compound & symmetry & method & volume per atom [Å^3/atom] & experimental value \\
\hline
ordered Pb$_3$SnTe$_{1.5}$S$_{0.5}$Se$_2$ & No. 8 & SevenNet-0 (machine-learned potential) & 31 & - \\
VTi$_2$Si$_3$ & No. 38 & r2SCAN meta-GGA & 14 & - \\
MnBSi & No. 11 & DFT (PBEsol) & 10 & - \\
Sn$_2$Ga$_3$IrScY$_2$ & No. 38 & PET-MAD-S 1.6 (machine-learned potential) & 21 & - \\
CuKRbAs & No. 40 & r2SCAN meta-GGA & 30 & - \\
In$_2$ScTe$_4$ & No. 74 & PET-MAD-S 1.6 (machine-learned potential) & 34 & - \\
VCr8 & I4/mmm & r2SCAN meta-GGA & 11 & - \\
Hg$_6$S$_5$Se & No. 8 & DFT (PBEsol) & 26 & - \\
CdO (cadmium monoxide) & No. 140 & MACE-MPA-0 (machine-learned potential) & 18 & CdO (Fm-3m): volume 12.95 Å³/atom (diffraction) \\
PtRhMnMg & No. 216 & MACE-MPA-0 (machine-learned potential) & 15 & - \\
Fe$_2$NpSi$_2$ & No. 139 & SevenNet-0 (machine-learned potential) & 14 & - \\
ordered Cd$_{0.2}$Hg$_{0.2}$Mg$_{0.6}$Se & No. 8 & DFT (PBEsol) & 27 & - \\
TiGe$_2$ (titanium digermanide) & No. 11 & r2SCAN meta-GGA & 16 & TiGe2 (Fddd): volume 15.97 Å³/atom (diffraction) \\
InCa$_5$ & No. 2 & HISS & 39 & - \\
SrZnO$_2$ (strontium zincate) & No. 62 & SevenNet-0 (machine-learned potential) & 14 & volume 13.90 Å³/atom (diffraction) \\
ordered BeHg$_{0.5}$Zn$_{0.5}$Te$_2$ & No. 156 & PET-MAD-S 1.6 (machine-learned potential) & 27 & - \\
In$_2$Te & No. 164 & DFT (PBEsol) & 30 & - \\
BiAu$_2$NaRb$_3$Sb & No. 6 & r2SCAN meta-GGA & 36 & - \\
Hg$_2$CdSSe$_2$ & No. 36 & PET-MAD-S 1.6+D3(BJ) (machine-learned potential) & 28 & - \\
Au$_2$ScSi & No. 63 & MACE-MPA-0 (machine-learned potential) & 17 & - \\
Zr$_4$C$_2$PSe & No. 187 & DFT (PBEsol) & 16 & - \\
VTi$_2$Si$_2$ & No. 127 & r2SCAN meta-GGA & 14 & - \\
K$_2$Na$_2$Ag$_2$SbBi & No. 6 & r2SCAN meta-GGA & 31 & - \\
Rh$_3$PdLa$_4$ & No. 8 & MACE-MPA-0 (machine-learned potential) & 24 & - \\